First-principles data

SmNi₂Si₃ [P6/mmm] by PET-OMat-S (machine-learned potential) → cell volume per atom 14.5 Å3/atom
Ge₂N₂O [Cmc2₁], -2.4% isotropic strain within the (100) plane by PBE → cell volume per atom 13.8 Å3/atom [measured: unstrained Ge2N2O (Cmc21): volume 13.68 Å³/atom (diffraction)]